DFT results

SnMoS2Se2 (Pm, #6) (pressure: 2 GPa) was studied in LDA, where its electronic density of states near the Fermi level (within about 0.2 eV) equals 0.370 states/eV per atom.
AgAl6Sn (P4/mmm, #123) (in the AgGa6Sn lattice) was studied in GAM (remark: doubtful), where its electronic density of states near the Fermi level (within about 0.2 eV) equals 0.411 states/eV per atom.
Within revTPSS, SrCoZnGa2 (P4/mmm, #123) is found to have an electronic density of states near the Fermi level (within about 0.2 eV) of 0.699 states/eV per atom.
Within PBEsol, TiRuCoAl (Pmmm, #47) is found to have an electronic density of states near the Fermi level (within about 0.2 eV) of 0.166 states/eV per atom, a Fermi velocity averaged over the Fermi surface of 3.149 10⁵ m/s, a Voigt–Reuss–Hill shear modulus of 119.8 GPa, an aggregate Young's modulus Y (VRH) of 303.0 GPa, a Poisson's ratio (Voigt–Reuss–Hill average) of 0.265 and an isotropic aggregate VP of 7.016 km/s.
Within LDA, NbCoNO (P4/nmm) is found to have an electronic density of states near the Fermi level (within about 0.2 eV) of 0.406 states/eV per atom.
BaIn6Si2 (P4/mmm) (on the lattice of BaIn6Al2) was studied in HSE03+SOC, where its electronic density of states near the Fermi level (within about 0.2 eV) equals 0.478 states/eV per atom.
Within HSE06, Cu4NiAl5 (P4/mmm) is found to have an electronic density of states near the Fermi level (within about 0.2 eV) of 0.192 states/eV per atom.
Within r2SCAN, Pb4CuSe2Te3 (I4mm, #107) is found to have an electronic density of states near the Fermi level (within about 0.2 eV) of 0.474 states/eV per atom.
Hf3PbO (Cmcm, #63) was studied in r2SCAN, where its electronic density of states near the Fermi level (within about 0.2 eV) equals 0.514 states/eV per atom.
Within r2SCAN, LaCuAl (P-6m2, #187) is found to have an electronic density of states near the Fermi level (within about 0.2 eV) of 0.872 states/eV per atom and a Fermi velocity averaged over the Fermi surface of 3.163 10⁵ m/s.
Cd4SSe2Te (I-4m2, #119) was studied in TPSS, where its electronic density of states near the Fermi level (within about 0.2 eV) equals 0.266 states/eV per atom.
Pt4Cu3Sn (I4/mmm) was studied in PBEsol, where its electronic density of states near the Fermi level (within about 0.2 eV) equals 0.343 states/eV per atom, its Voigt–Reuss–Hill shear modulus equals 68.36 GPa, its aggregate Young's modulus Y (VRH) equals 185.5 GPa, its elastic constant C11 equals 294.4 GPa, its elastic constant C12 equals 167.3 GPa and its elastic constant C13 equals 192.2 GPa.
Within SG4, TaNi (Pm-3m) is found to have an electronic density of states near the Fermi level (within about 0.2 eV) of 1.329 states/eV per atom.
InPbSb (R3m) was studied in PBEsol, where its electronic density of states near the Fermi level (within about 0.2 eV) equals 0.412 states/eV per atom.
MnTe (P63/mmc) was studied in LDA, where its electronic density of states near the Fermi level (within about 0.2 eV) equals 0.727 states/eV per atom, its Fermi velocity averaged over the Fermi surface equals 2.448 10⁵ m/s and its maximum atom-resolved spin moment equals 3.426 Bohr magnetons. As measured, MnTe (P63/mmc) has an ordered moment of 4.62 μB (for Mn, at 2 K, by neutron diffraction, on a single crystal).
Within HISS, Ni3Ga (I4/mmm, #139) is found to have an electronic density of states near the Fermi level (within about 0.2 eV) of 0.390 states/eV per atom and a Fermi velocity averaged over the Fermi surface of 5.592 10⁵ m/s.
IrCuAl2 (Cmme, #67) (uniaxial ε_[010] = -2.4%, ε⊥ = 0) was studied in r2SCAN+D3(BJ), where its electronic density of states near the Fermi level (within about 0.2 eV) equals 0.077 states/eV per atom, its elastic strain energy equals 9.201 meV per atom and its stress along the uniaxial loading direction (positive for tension) equals -9.627 GPa.
Sc6MgZnO2 (Fm-3m) (+1.6% biaxial strain in the (110) plane, other dimensions held) was studied in r2SCAN+D3(BJ), where its electronic density of states near the Fermi level (within about 0.2 eV) equals 0.492 states/eV per atom, its elastic strain energy equals 6.701 meV per atom and its mean in-plane normal stress in the tension-positive convention equals 3.824 GPa.
Within r2SCAN, T′-La2CuO4 (I4/mmm) is found to have an electronic density of states near the Fermi level (within about 0.2 eV) of 0.105 states/eV per atom.
Within r2SCAN, V6Cu3Ag (Amm2) (+2% biaxial strain in the (100) plane, other dimensions held) is found to have an electronic density of states near the Fermi level (within about 0.2 eV) of 0.800 states/eV per atom, an elastic strain energy of 12.10 meV per atom and a mean in-plane normal stress in the tension-positive convention of 7.188 GPa.
Within r2SCAN, LaCuPb (P6_3mc, #186) ((10-10)-plane biaxial strain: -1.5%) is found to have an electronic density of states near the Fermi level (within about 0.2 eV) of 0.182 states/eV per atom, an elastic strain energy of 4.026 meV per atom and a mean in-plane normal stress in the tension-positive convention of -1.719 GPa.
Ir5Ni (Amm2, #38) (pressure: 2 GPa) was studied in r2SCAN, where its electronic density of states near the Fermi level (within about 0.2 eV) equals 1.300 states/eV per atom.
Within r2SCAN, Nb3Au (P4/nmm) (on the lattice of Nb3Cu) is found to have an electronic density of states near the Fermi level (within about 0.2 eV) of 0.775 states/eV per atom.
Within r2SCAN+rVV10, NbSnS2Se2 (C2/m, #12) (sheared by +3% between the [010] and [001] axes) is found to have an electronic density of states near the Fermi level (within about 0.2 eV) of 0.417 states/eV per atom.
BaSrMg2In6 (C222, #21) ((001)-plane biaxial strain: -4.5%) was studied in TM, where its electronic density of states near the Fermi level (within about 0.2 eV) equals 0.355 states/eV per atom.
Y4InGaN2 (P-6m2, #187) was studied in PBEsol+SOC, where its electronic density of states near the Fermi level (within about 0.2 eV) equals 0.601 states/eV per atom.
BaAu2 (P6/mmm) was studied in PBEsol, where its electronic density of states near the Fermi level (within about 0.2 eV) equals 0.325 states/eV per atom, its Fermi velocity averaged over the Fermi surface equals 6.802 10⁵ m/s, its Voigt–Reuss–Hill shear modulus equals 18.03 GPa, its aggregate Young's modulus Y (VRH) equals 48.64 GPa, its elastic constant C11 equals 102.7 GPa and its elastic constant C12 equals 74.47 GPa.
Within r2SCAN, Sn2Cd3S2Se3 (R3m, #160) (in the Sn2Ge3S2Se3 lattice) is found to have an electronic density of states near the Fermi level (within about 0.2 eV) of 0.060 states/eV per atom.
Within PBEsol, Ba2PtFeZn6 (Fm-3m, #225) (pressure: 8 GPa) is found to have an electronic density of states near the Fermi level (within about 0.2 eV) of 0.483 states/eV per atom.
Within LDA, InAlS2 (I4/mcm) is found to have an electronic density of states near the Fermi level (within about 0.2 eV) of 0.063 states/eV per atom.
CrPt6Mn (P4/mmm, #123) was studied in rSCAN, where its electronic density of states near the Fermi level (within about 0.2 eV) equals 0.994 states/eV per atom, its spin polarization near the Fermi level equals 41.08 % and its maximum atom-resolved spin moment equals 3.919 Bohr magnetons.
HfAuGa (P-62m, #189) was studied in r2SCAN, where its electronic density of states near the Fermi level (within about 0.2 eV) equals 0.526 states/eV per atom.